Calculated properties

MACE-MPA-0+D3(BJ) (machine-learned potential) gives SnSi7C8 (P3m1, #156) (uniaxial strain ∥ [0001]: -3%) an average volume per atom of 10.8 Å^3/atom.
DFT-PBEsol predicts that elpasolite dipotassium sodium hexafluoroaluminate (-2.25% biaxial strain parallel to (111), zero out-of-plane strain) has a strain-induced change in total energy of 5.263 meV atom⁻¹ and an average in-plane stress (σxx + σyy)/2 (tensile > 0) of -2.951 GPa.
revPBE predicts that Li4NBr (P-43m, #215) has a minimum optical phonon frequency ω_min at the Γ point (imaginary modes negative) of 103.8 1/cm.
DFT-PBEsol predicts that WTcO6 (P4/mmm, #123) has an average volume per atom of 13.4 Å^3/atom.
rev-vdW-DF2 predicts that V2WMoTe8 (P3m1, #156) ((0001) in-plane biaxial strain of -0.5%) has an ε⊥ (normal to the (0001) plane) of 0.366 %.
DFT (LDA) gives FeCoB2 (Pmn21, #31) a total magnetic moment per atom of 0.26 μ_B/atom.
DFT-PBEsol gives 39R-silicon carbide an average volume per atom of 10.4 Å^3/atom. In the lab, SiC (P3m1) shows a volume of 10.34 Å³/atom (diffraction).
DFT-PBEsol gives WS3 (tungsten trisulfide) (P6/mmm, #191) (P = 4 GPa) a volumetric strain of -4.725 %.